First-principles data

When the (210) surface plane of GePdZr [Pnma, #62] is calculated with r2SCAN meta-GGA, the r2SCAN-calculated energy of nondissociative adsorption of H2 is -0.33 eV.
When Cr3AlC2 [P-6m2] is calculated with r2SCAN meta-GGA, the crystallographic density D_x is 5.34 g/cc, the E_hull (compound itself excluded from the hull) is 69 meV per atom, the E_coh per atom is 4.90 eV/atom and the DOS at the Fermi level is 0.67 per eV per atom.
When B2CCe [R-3m, #166] is calculated with r2SCAN meta-GGA, the enthalpy of formation is -0.60 eV/atom.
We ran r2SCAN meta-GGA on a neutral oxygen vacancy in CaLaNaO6Ru [Pc, #7] and found that its change in net magnetic moment per vacancy is 2 Bohr magnetons.
We ran HSE06 with spin-orbit coupling where it matters, over all directions on Al2GaN3 [Cm, #8] and found that its CBM effective mass is 0.28 m_e.
We ran r2SCAN meta-GGA on Al3NO3 [R-3m, #166] and found that its K_0 is 234 GPa.
When CSeY2 [R-3m, #166] is calculated with HSE06 hybrid DFT, the volume is 20.1 Å^3/atom.
We ran RPBE on the (001) surface plane of N2NiZr2 [I4/mmm, #139] (slab: large) and found that its DFT-RPBE adsorption energy E_ads of H is 0.337 eV.
When a neutral palladium vacancy in Ga3Pd5 [Pbam, #55] (Pd-rich) is calculated with r2SCAN meta-GGA, the E_f is 1.30 eV.
When perovskite LaO3Y is calculated with r²SCAN+rVV10, the crystal elongation from the Wulff construction is 1.01, the ECS flatness is 1.05, the area-averaged γ of the equilibrium crystal shape (ECS) is 1.35 J/m2, the 5 nm particle formation energy is -3.655 eV/atom and the sphericity (Wulff construction) is 0.936.
We ran r2SCAN meta-GGA on AlNZr3 [Cmcm, #63] and found that its α_V/3 at 300 K (r2SCAN, full QHA) is 6.7 ×10⁻⁶ K⁻¹ and its fraction of the positive contribution to thermal expansion canceled by modes with negative Grüneisen parameters at 300 K (r2SCAN) is 0.00 %.
We ran r²SCAN+rVV10 on RuSb3Th5 [P63/mcm, #193] and found that its volume is 27.9 Å^3/atom.
We ran r²SCAN+rVV10 on CuGaPd3 [Cmcm, #63] and found that its γ (most stable face and termination) is 1.76 J/m2 and its WF of the most easily formed facet in its most stable termination is 4.94 eV.
We ran r2SCAN meta-GGA on GeF2 [P212121] and found that its rigidity modulus is 7 GPa and its Young's modulus E is 17 GPa.
When the (141) surface of Ge5Te4S [Imm2] is calculated with r²SCAN+rVV10, the surface energy σ is 0.38 J/m2.
When orthorhombic Bi2Pt is calculated with r2SCAN meta-GGA, the magnetization M is 0.00 μ_B/atom.
When the (100) surface plane of CaGe2Pd5 [I4/mmm, #139] is calculated with r2SCAN meta-GGA, the r2SCAN-calculated energy of nondissociative adsorption of H2S is -0.66 eV.
We ran r2SCAN meta-GGA on the (01-12) surface plane of Ca2LuO6Sb [R-3, #148] and found that its E_ads(H) on an anion is -0.56 eV.
When the (010) surface plane of GaInS3 [Cmc21, #36] is calculated with the study of adsorption in HSE06 (starting from r²SCAN+rVV10's structures), the adsorption energy E_ads of CO calculated with the HSE06 hybrid functional is 0.00 eV.
We ran r2SCAN meta-GGA on the (110) surface of Ti4TaV [C2/m] and found that its WF is 3.61 eV.
We ran r²SCAN+rVV10 on ordered HgTe0.8S0.2 [Imm2, #44] and found that its crystallographic density D_x is 7.85 g/cc, its E_hull (compound itself excluded from the hull) is 21 meV per atom, its E_coh per atom is 1.84 eV/atom and its DOS at the Fermi level is 0.01 per eV per atom.
When Tl2Ag2GeTe4 [Ibam] is calculated with HSE06 hybrid DFT, the calculated direct band gap is 0.63 eV.
We ran rev-vdW-DF2 on NbSe5 [C2/m, #12] and found that its crystallographic density D_x is 6.00 g/cc, its E_hull (compound itself excluded from the hull) is 55 meV per atom and its DOS at the Fermi level is 0.33 per eV per atom.
We ran r2SCAN meta-GGA on O4PrTa [P21/c, #14] and found that its K_0 is 150 GPa.
When Li24Nb7O32W [Cm, #8] is calculated with HSEsol, the crystallographic density D_x is 4.36 g/cc and the E_hull (compound itself excluded from the hull) is 13 meV per atom.
When CdGe2MgP4 [I-4, #82] is calculated with HSE06 hybrid DFT, the valence-band N_v*K* at the HSE06 level is 1.0, the smallest principal hole effective mass (HSE06) is 0.38 m_e, the largest eigenvalue of the HSE06 hole effective mass tensor is 0.58 m_e, the minimum vertical separation between the two highest valence bands near the VBM (HSE06) is 0.11 eV, the assured valence-band Fermi surface complexity factor N_v*K* from HSE06 is 1.0 and the assured HSE06 hole DOS effective mass is 0.48 m_e.
When the (110) surface plane of NO6Ta3 [Cm, #8] is calculated with r2SCAN meta-GGA, the surface energy σ is 1.08 J/m2.
When CrB-type ScSi is calculated with r2SCAN meta-GGA, the crystallographic density D_x is 3.36 g/cc, the E_hull (compound itself excluded from the hull) is -79 meV per atom, the E_coh per atom is 5.21 eV/atom and the DOS at the Fermi level is 0.49 per eV per atom. When it is measured, the density is 3.363 g/cm³ (X-ray).
We ran r²SCAN+rVV10 on PPbSc2 [R-3m, #166] and found that its volume is 22.0 Å^3/atom.
When the (100) surface of Dy2Pt9Ge3 [C2/c] is calculated with BEEF-vdW, on RPBE's structures, the BEEF-vdW oxygen adsorption energy E_ads is 0.22 eV, the ΔE_CO* (BEEF-vdW) is -1.73 eV and the ΔΔE_ads(O − CO) from DFT with BEEF-vdW is 1.95 eV.
We ran r2SCAN meta-GGA on GeLa [Pnma, #62] and found that its enthalpy of formation is -0.93 eV/atom.
We ran HISS on K2PdC2 [P-3m1] and found that its calculated HISS band gap is 2.56 eV and its calculated HISS minimum direct gap minus fundamental gap is 0.02 eV. Experimentally, K2PdC2 (P-3m1) has an optical gap of 2.55 eV (at the absorption edge's inflection point, at an unstated temperature, by diffuse reflectance, on a powder).